Computed values

* WGePt (I4mm): WC average DOS within approximately ±0.2 eV of the Fermi level 0.583 states/eV per atom, mean Fermi velocity ⟨v_F⟩ 4.131 10⁵ m/s
* ordered W₀.₇₅Mo₀.₂₅Si₂ (P2/m), uniaxial strain ∥ [001]: +0.8%: DFT-PBEsol longest W bond length in the first coordination shell 2.631 Å, average lateral strain -0.120 %
* TiNbSiGe (Pmmm): DFT-PBE calculated E_g 0.00 eV
* ordered NiP₀.₅As₀.₅ (Amm2), biaxial ε_∥ = -1.5%, (001) plane: DFT-PBEsol V/N 12.8 Å3/atom
* lead hafnate (Pbam): DFT-r2SCAN calculated min. direct gap 3.168 eV; vs lab value: band gap 3.4 eV (perovskite, optical measurement)
* HfWFe₂ (P4/mmm): LAK calculated E_g 0.00 eV
* AgTaW₂ (Cmm2): DFT-PBE V/N 16.9 Å3/atom
* WReS₃Te (P3m1): DFT-PBE average DOS within approximately ±0.2 eV of the Fermi level 0.475 states/eV per atom, largest single-site spin moment (m_max) 0.000 Bohr magnetons, spin polarisation of the electronic states near the Fermi level 6.75 %